Sn2NbSe2Te4 in #156; LDA; density of states within about 0.2 eV of the Fermi level: 0.511 states/eV per atom
Sr2Lu2O5 in P4/mmm; SOGGA; volume: 15.8 Å³ per atom
Nb2N in I41/amd; HSE06; calculated band gap: 0.00 eV [measured: Nb2N (hexagonal, P63/mmc): band gap = 0 eV (a metal, no gap)]
ScNbCo4 in #216; MACE-MPA-0 (machine-learned potential); longitudinal speed of sound in a polycrystal: 5.653 km/s; transverse speed of sound in a polycrystal: 2.774 km/s; elastic Debye temperature: 392.4 K
Y2TaMoCSi2 in #8; r2SCAN; density of states within about 0.2 eV of the Fermi level: 0.354 states/eV per atom
TaPdHg2 in #123, keeping the ZrPdHg2 lattice; PBEsol; density of states within about 0.2 eV of the Fermi level: 1.065 states/eV per atom
HgMg3S3Te in #160; PBEsol; volume: 25.4 Å³ per atom
PdNiAuIn in Pmmm; PBEsol; formation energy: -0.27 eV per atom
HfRh5 in Cmmm, -1.5% biaxial strain in the (100) plane; PBEsol; density of states within about 0.2 eV of the Fermi level: 1.144 states/eV per atom; energy relative to the unstrained cell: 8.385 meV/atom; mean in-plane stress, positive in tension: -6.078 GPa
Al4NP2As in #6, keeping the Ga4NP2As lattice; PET-OMAD-S (machine-learned potential); bulk modulus: 88 GPa
AlB2-type TaB2 in #191; MACE-MPA-0 (machine-learned potential); volume: 9.2 Å³ per atom [measured: volume = 8.98 Å³/atom (diffraction)]
C10H6Br6N2O2 in #2; evGW0@PBEsol; calculated smallest direct gap: 4.109 eV
CoPd5 in #65, under 5 GPa; r2SCAN; volume: 14.1 Å³ per atom
CS2 in #62, under 1.5 GPa; r²SCAN+D3(BJ)-ATM; calculated smallest direct gap: 2.916 eV
Ba4CaO5 in #87; rSCAN; calculated smallest direct gap: 2.541 eV
NbAl2Co in #139, AFM, alternating (110) planes; r2SCAN (remark: doubtful: it includes the strain energy of another functional's geometry); energy relative to the ferromagnetic start: -86.60 meV per Co atom
Au3CuInBi in #156, keeping the Ni3CuInBi lattice; HSE06; density of states within about 0.2 eV of the Fermi level: 0.172 states/eV per atom
Ga2AlAs3 in #36, Cmc21-ordered, unlike-pair fraction 56%; MACE-MPA-0 (machine-learned potential); formation energy: -0.40 eV per atom
Li2ZnTi3O8 in #198, biaxial ε∥ = +0.8%, (001) plane; r2SCAN; lowest optical phonon at the zone centre (negative if imaginary): 92.60 cm⁻¹; mean electronic relative permittivity: 4.583; long-wavelength refractive index (mean over directions): 2.141
Li2CdGeSe3Te in #8; SOGGA; formation energy: -0.61 eV per atom
YCd4 in #51; PET-OMat-S (machine-learned potential); bulk modulus: 51 GPa
Ni3Pt5Si4 in #5; PBEsol (remark: without LO-TO splitting); highest zone-center phonon frequency: 446 cm⁻¹
SbGaS2Se in #36; MACE-MPA-0+D3(BJ) (machine-learned potential); lowest optical phonon at the zone centre (negative if imaginary): 14.40 cm⁻¹
HfSeS4 in #10; HSE06+D3; mean distance from the Hf site to its 6 nearest neighbours: 2.530 Å